compound & symmetry & case & experiment & method & remark & result \\
\hline
Sr2CrWO6 & P21/c & - & - & r²SCAN+U & - & maximum local moment m_max 2.31 Bohr magnetons; magnetisation μ0M 0.19 T; energy of the lowest non-ferromagnetic order relative to the ferromagnetic state -89 meV per magnetic atom \\
KYTi2Te6 & P-31m & - & - & r²SCAN+rVV10 & - & density 4.70 g/cm^3; decomposition energy (negative if stable) 90 meV/atom; E_coh per atom 4.09 eV/atom; N(EF) 0.15 per eV per atom \\
BaCoF4 & Cmc21 & double counting: following, kelvin: 600 & - & PBEsol+DMFT at 600 K, paramagnetic & - & maximum persistent local magnetic moment along one axis in the paramagnetic state (DMFT) 2.9 Bohr magnetons; largest equal-time local moment ⟨m_z²⟩^(1/2) from dynamical mean-field theory (DMFT) 2.94 Bohr magnetons \\
Ho3Ta2B10 & P6/mmm & - & - & PBE & - & ΔHf -0.73 eV/atom \\
AgInSe2 & R-3m & - & AgInSe2 (chalcopyrite, I-42d): band gap 1.24 eV (300 K), density 5.81 g/cm³ (X-ray) & HSE06 & - & calculated smallest direct band-gap energy Eg,dir 0.37 eV; density 6.97 g/cm^3; decomposition energy (negative if stable) 114 meV/atom \\
CeMgF6 & Fm-3m & - & - & HSE06 & - & calculated smallest direct band-gap energy Eg,dir 5.26 eV \\
Y3Cu3O7 & Cm & - & - & r²SCAN & - & ΔHf -2.46 eV/atom \\
FeTlAs & P4/mmm & - & - & PBE & - & magnetization M 0.00 μB/atom \\
Rh4SbTe7 & R3 & - & - & r²SCAN & - & average volume per atom 22.8 Å³ per atom \\
SmMnCoSiC & C2/m & - & - & PBEsol & - & ΔHf -0.55 eV/atom \\
FeHfTaO6 & P-421m & - & - & PBE & - & average volume per atom 11.8 Å³ per atom \\
K10I9 & C2/m & - & - & r²SCAN+rVV10 & - & ΔHf -1.58 eV/atom \\
Mo2O5 & C2/c & - & - & r²SCAN+U & - & ΔHf -1.92 eV/atom \\
BaHfCl6 & R-3 & - & - & r²SCAN+rVV10 & - & average volume per atom 29.4 Å³ per atom \\
HfVO4 & Imma & - & - & r²SCAN & - & density 6.80 g/cm^3; decomposition energy (negative if stable) 113 meV/atom; E_coh per atom 6.83 eV/atom \\
VMnP & Pnma & - & - & r²SCAN & - & magnetization M 0.00 μB/atom \\
chalcopyrite CuAlS2 & - & - & - & an optimally tuned hybrid (PBE-based) & - & tuned fraction of short-range exact exchange 25.7 %; position variance ⟨r²⟩ − ⟨r⟩² of the tuning Wannier function 3.43 Å² \\
NbMo2N2 & P63/mmc & no spin & - & r²SCAN & - & modulus of elasticity in shear 130 GPa; tensile modulus 344 GPa \\
LuHf2TaO8 & Cmc21 & - & - & PBEsol & - & ΔHf -3.39 eV/atom \\
LiCr2O4 & Pmc21 & double counting: following, kelvin: 600 & - & PBEsol+DMFT at 600 K, paramagnetic & - & calculated paramagnetic-phase band gap from dynamical mean-field theory 0.5 eV; maximum persistent local magnetic moment along one axis in the paramagnetic state (DMFT) 2.8 Bohr magnetons; largest equal-time local moment ⟨m_z²⟩^(1/2) from dynamical mean-field theory (DMFT) 3.02 Bohr magnetons \\
Na8Se3S & R-3m & - & - & r²SCAN & - & density 2.48 g/cm^3; decomposition energy (negative if stable) 3 meV/atom; E_coh per atom 2.86 eV/atom \\
Na2TiS3 & C2/m & - & - & HSE06 & - & calculated energy gap 2.03 eV \\
LiCoAlO4 & C2/c & - & - & r²SCAN+U & - & density 4.12 g/cm^3; decomposition energy (negative if stable) 37 meV/atom \\
ZrTi2Cl6 & C2/m & - & - & r²SCAN+U+rVV10 & - & magnetization M 0.00 μB/atom \\
Rb3NaO2 & Ibam & - & - & r²SCAN+rVV10 & - & density 3.60 g/cm^3; decomposition energy (negative if stable) 76 meV/atom; E_coh per atom 2.67 eV/atom \\
K2ZnS2 & Ibam & - & optical gap 3.9 eV (powder, diffuse reflectance) & HSEsol & - & calculated energy gap 3.78 eV \\
Ca2VO4 & P21/c & - & - & r²SCAN+U & the magnetic order is undecided & maximum local moment m_max 0.69 Bohr magnetons; magnetisation μ0M 0.13 T; energy of the lowest non-ferromagnetic order relative to the ferromagnetic state 0.0 meV per magnetic atom \\
LuCu3S3 & Cmc21 & - & - & r²SCAN & - & ΔHf -0.93 eV/atom \\
NaAlSiS4 & I-4 & - & - & HSEsol & - & calculated smallest direct band-gap energy Eg,dir 5.10 eV; density 2.11 g/cm^3; decomposition energy (negative if stable) 27 meV/atom \\
LiYO2 & R-3m & - & LiYO2 (P21/c): volume 12.87 Å³/atom (diffraction) & r²SCAN & - & average volume per atom 12.2 Å³ per atom \\
Cr3Re & Pm-3n & - & - & PBE & - & bulk elastic modulus 277 GPa \\
Li3BN2 & P21/c & - & - & r²SCAN & - & calculated energy gap 4.01 eV \\